DFT (PBE) gives Zn3CdS4 (P3m1) (remark: without LO-TO splitting) an ω_max(Γ) of 326 cm⁻¹.

DFT (PBE) gives NiCo7Fe8 (P4/mmm) (under 6 GPa) a volume change of -2.945 %.

DFT (PBE) gives ReWTe4 (P-6m2) (remark: doubtful: it includes the strain energy of another functional's geometry) a formation energy per atom of 0.17 eV/atom.

PET-OMAD-S+D3(BJ) (machine-learned potential) predicts that aluminum nitride (AlN) (F-43m) has an empirically estimated Vickers hardness of 17.43 GPa, a polycrystalline longitudinal sound velocity of 10.37 km s⁻¹, an aggregate shear-wave velocity V_S of 5.913 km s⁻¹ and a Θ_D (elastic) of 899.0 K. Experiment gives AlN (P63mc) a longitudinal speed of sound of 10.4 km/s (single crystal, thickness extensional mode). Experiment gives AlN (wurtzite, P63mc) a Vickers hardness of 1230 kgf/mm², a transverse speed of sound of 6333 m/s and a Debye temperature of 962 K (for T < 300 K).

GW (G0W0 from PBEsol) predicts that SiGe (P21/m) ((001)-plane biaxial strain: +2%) has a calculated min. direct gap of 0.806 eV.

optB86b-vdW gives Ba2CsPI2 (P-6m2) ([0001]–[11-20] shear strain: +1.12%) a reciprocal of the direction-averaged inverse hole effective mass of 2.210 m0.

DFT (PBE) predicts that Ru4PtCu4Al3 (Cm) (-2% biaxial strain in the (001) plane) has a lattice parameter a of 8.026 Å, a b-axis length of 4.678 Å, a lattice constant c of 8.666 Å, a density of 9.723 g cm⁻³, a mean nearest-neighbour (NN) spacing of 2.410 Å and a shortest center-to-vertex distance in the Pt coordination polyhedron of 2.398 Å.

WC predicts that Ni5CoFeMn (P4/mmm) (constrained to the MnFePtNi5 lattice) (remark: doubtful) has a near-Fermi-level density of states (DOS, window half-width ≈ 0.2 eV) of 0.941 states/eV per atom and a spin polarization P close to the Fermi level of -34.26 %.

rev-vdW-DF2 gives ScGe2SbS5 (P3m1) ((0001)-plane biaxial strain: +1%) a lattice parameter a of 3.846 Å, a lattice constant c of 15.20 Å, a density of 4.028 g cm⁻³, a mean nearest-neighbour (NN) spacing of 2.639 Å, a shortest center-to-vertex distance in the S coordination polyhedron of 2.518 Å and a maximum first-shell S–neighbour separation r_max of 2.934 Å.

PET-OMat-S (machine-learned potential) gives rock-salt SnP (Fm-3m) a compression modulus of 66 GPa.

DFT (PBEsol) gives Ga2In2NAs3 (Pm) ((100)-plane biaxial strain: -0.5%) a maximum first-shell In–neighbour separation r_max of 2.210 Å and a relative change in the (100) interplanar spacing of 0.277 %.

DFT (PBEsol) predicts that Al2Ga2AsSb3 (R3m) has a lowest zone-center optical phonon frequency (negative if imaginary) of 36.38 cm⁻¹.

PBE+U gives GdNiAl3 (Pnma) a maximum site-projected spin moment of 6.950 μ_B.

DFT (PBEsol) gives ZnCuCdTe3 (Imm2) (uniaxial strain ε = +0.5% along [010]) a volume of 28.6 Å³ per atom.

PBE+U predicts that CoMnV2As2 (R3m) ((11-20)-plane biaxial strain: -1.5%) has a volume of 13.9 Å³ per atom.

rVV10 predicts that PdHfS4 (P2/m) has a lowest zone-center optical phonon frequency (negative if imaginary) of -41.88 cm⁻¹.

DFT (r2SCAN) gives BAlAsN (P3m1) a reciprocal of the direction-averaged inverse hole effective mass of 0.304 m0.

DFT (PBEsol) gives an ultrathin sheet of Ge2S3Se (constrained to the Sn2S3Se lattice) (remark: doubtful) an ionization potential (IP) of 6.44 eV.

DFT (PBE) predicts that HgGa2 (I4/mcm) (on the lattice of AuGa2) has a near-Fermi-level density of states (DOS, window half-width ≈ 0.2 eV) of 0.364 states/eV per atom.

DFT (PBEsol) gives Nb2ZrHfO8 (C222) a volume of 13.5 Å³ per atom.

SevenNet-l3i5 (machine-learned potential) gives Mo7CrN8 (P3m1) (+3.6% biaxial strain in the (0001) plane) an E_strained − E_unstrained of 32.15 meV atom⁻¹ and an average of the two in-plane principal stresses (tension taken as positive) of 13.64 GPa.

CHGNet 0.3.0+D3(BJ) (machine-learned potential) predicts that ScHO2 (Cmc21) (at 2 GPa) has a lowest zone-center optical phonon frequency (negative if imaginary) of 145.4 cm⁻¹.

DFT (PBEsol) gives PtRu3 (Pm-3m) a density of 15.09 g cm⁻³, a mean nearest-neighbour (NN) spacing of 2.686 Å, a lattice parameter a of 3.799 Å and an average distance from the Ru site to its 12 nearest neighbors of 2.686 Å.

CHGNet 0.3.0 (machine-learned potential) predicts that LuYLa2O6 (P3m1) (uniaxial strain ε = +1% along [11-20]) has an E_strained − E_unstrained of 0.082 meV atom⁻¹ and a σ (uniaxial, tension positive) of 0.082 GPa.

DFT (PBEsol) predicts that ZrSi3O8 (C2) ([010]–[100] shear strain: +1.5%) has a mean nearest-neighbour (NN) spacing of 1.650 Å, a shortest center-to-vertex distance in the O coordination polyhedron of 1.618 Å and a maximum first-shell O–neighbour separation r_max of 1.632 Å.

DFT (PBEsol) predicts that In6P5As (C222) has a maximum first-shell In–neighbour separation r_max of 2.613 Å.

DFT (PBEsol) gives Ta2GeSi3 (Amm2) a lattice parameter a of 4.645 Å, a b-axis length of 4.646 Å, a lattice constant c of 8.221 Å, a density of 9.711 g cm⁻³ and a mean nearest-neighbour (NN) spacing of 2.686 Å.

rev-vdW-DF2 predicts that GeBi2Sb2Se7 (P3m1) has a volume of 27.0 Å³ per atom.

SCAN gives Hf2Zr2CN3 (R-3m) (remark: doubtful: it includes the strain energy of another functional's geometry) a formation energy per atom of -1.80 eV/atom.

DFT (PBEsol) predicts that Co2PdPt (P21/m) has a total magnetic moment per atom of 1.08 μB per atom.

DFT (PBE) gives MoWO6 (P4mm) (remark: doubtful) a lattice constant c of 4.106 Å.

DFT (PBEsol) predicts that matlockite-type BaFCl (P4/nmm) has a compression modulus of 48 GPa. In the lab, it shows a bulk modulus of 45 GPa (powder, high-pressure X-ray diffraction).